Relaxed structures from a DFT study of ZnTe (F-43m) with Cu on 6.25% of the Zn sites (1.1×10²¹ cm⁻³); periodic array of neutral dopants, at the undoped r2SCAN+rVV10 lattice

They can include metastable forms, forms that only their symmetry keeps from distorting, and reference structures, such as a clean host or a free molecule. Many lattices were held, and may come from another functional.

A doped cell (CuZn15Te16), relaxed in r2SCAN on the undoped crystal's lattice:
{"group": "I-43m", "cell": {"a": 12.163}, "sites": [["Cu", "2a", 0, 0, 0], ["Te", "8c", 0.1216, 0.1216, 0.1216], ["Te", "24g", 0.125, 0.125, 0.6256], ["Zn", "6b", 0, 0, 0.5], ["Zn", "24g", 0.0019, 0.2485, 0.2485]]}
